First-principles data

DFT-PBEsol run on ZnGa3Al3 (R3) finished: shear modulus G = 10 GPa, tensile modulus = 29 GPa
r²SCAN+rVV10, at 0 K, by one route run on InSbSi2Se6 (P-31c) finished: spontaneous electric polarisation (P_s) = 0 μC cm⁻²
DFT-HSE06 run on KZnH2F (Pnma) finished: theoretical minimum direct band gap = 4.93 eV
DFT-r2SCAN run on Ni2Te3O8(100) surface (C2/c) finished: surface energy = 0.5 J/m^2
r²SCAN+U run on TiO (P-62m) finished: shear modulus G = 134 GPa, tensile modulus = 325 GPa
r²SCAN+D4 run on Zr(01-18) surface (R-3m) finished: workfunction = 3.7 eV [observed: Zr (P63/mmc): work function = 4 eV]
DFT-r2SCAN run on LuCu6Ta7O22(11-2) surface (C2) (remark: perhaps lowered by a distortion) finished: surface energy = 1.1 J/m^2
r²SCAN+rVV10, from the optical spectrum run on Sr2LaO3 (Immm) finished: plasma frequency ω_p of the free electrons = 4.27 eV
DFT-r2SCAN run on CsKMgCl4 (Pnma) finished: calculated density = 2.09 g/cc, decomposition energy (negative if stable) = 51 meV atom⁻¹, cohesive energy of the solid = 3.42 eV per atom
r²SCAN+rVV10 run on MgSnAsP (I212121) finished: calculated density = 3.97 g/cc, decomposition energy (negative if stable) = 3 meV atom⁻¹, cohesive energy of the solid = 3.37 eV per atom
DFT-HSE06 run on K3Na3Sc2In4O12 (C2/m) finished: theoretical VBM–CBM gap = 4.2 eV
DFT-r2SCAN run on MgFe2As2 (P-4m2) finished: average volume per atom = 20 Å3/atom
DFT-r2SCAN run on Au2In3 (P63/mmc) finished: logarithmic moment ω_log of the Eliashberg spectral function at the r2SCAN level = 7.8 meV, London penetration depth λ_L in the clean limit = 37 nm, clean-limit coherence length (r2SCAN) = 1926 nm, r2SCAN-calculated λ × mean-squared phonon energy = 51 meV²
SCAN run on KBa3Ti4H4O8 (P4/mmm) finished: ΔE_f = -2.4 eV per atom
DFT-r2SCAN run on TiGeO4 (P2/c) finished: net magnetization = 0.0 μB per atom
DFT-r2SCAN run on GeTe (R-3m) finished: average volume per atom = 30 Å3/atom [observed: GeTe (Fm-3m): volume = 27.27 Å³/atom (diffraction)]
r²SCAN+rVV10 run on Zn9Ga4Te11 (Pm) finished: theoretical Kane energy at the minimum direct band gap = 0.46 eV
r²SCAN+rVV10 run on tolbachite (CuCl2) (C2/m) finished: average volume per atom = 21 Å3/atom [observed: volume = 21.92 Å³/atom (diffraction)]
r²SCAN+U run on Cu5O2(PO4)2 (P-1) (remark: without LO-TO splitting) finished: top zone-centre optical mode = 1141 cm⁻¹
DFT-HSE06 run on KAgTa2Si4O14 (P21) finished: theoretical minimum direct band gap = 5.47 eV, theoretical electronic band gap E_g with SOC included = 5.45 eV
DFT-r2SCAN run on GeNS (Pbcn) finished: shear modulus G = 49 GPa, tensile modulus = 118 GPa
DFT-r2SCAN run on CaLaO(O2)F (Cm) finished: ΔE_f = -3.1 eV per atom
Boltzmann equation in PET-MAD, on a structure that the potential relaxed and DFT didn't run on CaTiO3 (R-3), temperature: 300 finished: directionally averaged lattice contribution to the thermal conductivity at 300 K (MLFF + BTE) = 7.83 W m-1 K-1, largest eigenvalue of the κ_l tensor at 300 K (MLIP + BTE) = 8.24 W m-1 K-1, lowest principal lattice thermal conductivity (LTC) at 300 K from a phonon BTE calculation with a machine learning potential (MLP) = 7.00 W m-1 K-1, highest-to-lowest directional ratio of lattice thermal conductivity κ_l at 300 K obtained by solving the BTE with a machine learning potential (MLP) = 1.18, average isotopically pure lattice thermal conductivity at 300 K (BTE, machine-learning potential) = 7.86 W m-1 K-1, mean ratio of phonon linewidth to phonon frequency at 300 K from the Boltzmann equation with MLIP force constants = 2.84 % [observed: CaTiO3 (Pnma): thermal conductivity = 0.0473 W/(cm K) (317.8 K)]
DD-r²SCANH with spin-orbit coupling run on Y4Pt4O13 (Imm2) finished: E_g^dir − E_g (DD-r2SCANH) = 0.03 eV
r²SCAN, of the electrons alone, at long wavelengths run on chalcopyrite CdSiAs2 finished: optical birefringence = 0.018, optical refractive index = 3.373
r²SCAN+U+rVV10 run on VF4 (Pmna) finished: four-phonon scattering fraction for heat-carrying modes at 300 K from the Boltzmann transport equation with r2SCAN+U = 21.1 %, MFP above which phonons contribute half of κ_L at 300 K from the Boltzmann transport equation with r²SCAN+U = 10.9 nm
DFT-r2SCAN run on La8BiP6S (Fm-3m) finished: ΔE_f = -1.8 eV per atom
r²SCAN, with independent particles run on Pb3Th5O4 (P4/mmm) finished: film extinction coefficient at 365 nm = 2.17, refractive index n of the film at 365 nm = 2.53
DFT-r2SCAN run on Ti3NbC2N2(01-18) surface (R-3m) finished: surface energy = 1.6 J/m^2
r²SCAN, intrinsic part, bands filled at 300 K run on BaPt5 (P6/mmm) finished: σ_SH (r2SCAN) = 358 ħ/e S/cm, unconventional spin Hall conductivity (r²SCAN, spin polarisation along the spin flow) = 191 ħ/e S/cm
r²SCAN+rVV10 run on CsGaSnTe4 (P4/nbm) finished: ΔE_f = -0.6 eV per atom
DFT-r2SCAN run on LaWB4(10-12) surface (P6/mmm) finished: surface energy = 1.5 J/m^2